Simulation summary

monoclinic Al3BN2As2 in Cm by HSE03 -> calculated electronic band gap 0.35 eV
LiLa2AuO2Se2 in P-4m2 by WC -> calculated electronic band gap 1.11 eV
trigonal InPd9Sb2 in P-3m1, at the lattice parameters of Ni9InSb2 by DFT-HSE06 -> calculated electronic band gap 0.00 eV
zinc-blende HgSe, biaxially strained by -1% in the (110) plane by TPSSh -> calculated electronic band gap 0.21 eV [experiment: unstrained HgSe (F-43m): band gap = 0.0 eV (zero-gap material)]
tetragonal Cu2BaSe2 in I4/mmm by WC -> calculated electronic band gap 0.23 eV [experiment: Cu2BaSe2 (Pnma): band gap = 1.8 eV (powder, 295 K, diffuse reflectance)]
orthorhombic AuPtRuV in Pmmm, biaxially strained by -1.5% in the (100) plane by r2SCAN+D3(BJ)-ATM (remark: doubtful) -> calculated electronic band gap 0.00 eV
orthorhombic Zn4MgSeTe4 in Imm2, at the lattice parameters of CdZn4SeTe4 by DFT-HSE06 -> calculated electronic band gap 2.22 eV
SrAu2GeS2Se2 in C2, on the lattice of SrAg2GeS2Se2 by DFT-HSE06 -> calculated electronic band gap 0.57 eV
2H-SiC, +2.4% shear, axes [11-20] and [1-100] by GFN1-xTB (tight binding) -> calculated electronic band gap 2.63 eV [experiment: unstrained SiC (2H, P63mc): band gap = 3.2 eV]
TaZrC in P3m1, on the lattice of HfZrC by DFT (LDA) -> calculated electronic band gap 0.00 eV
tetragonal In4P2AsSb in I-4 by GW (G0W0 from HSE06) -> calculated electronic band gap 0.81 eV
orthorhombic In2SiGeO7 in Imma by DFT-r2SCAN -> calculated electronic band gap 2.27 eV
paramontroseite VO2, biaxially strained by -1% in the (001) plane by HISS (remark: doubtful) -> calculated electronic band gap 2.36 eV [experiment: unstrained VO2 (P21/c): band gap = 0.6 eV]
CaMgF4 in I41/a by DFT-HSE06 -> calculated electronic band gap 9.32 eV
Lu2TaNbO8 in I-4 by HLE17 -> calculated electronic band gap 3.98 eV
AlB2-type TiB2 in P6/mmm by TM -> calculated electronic band gap 0.00 eV [experiment: band gap = 0 eV (a metal, no gap)]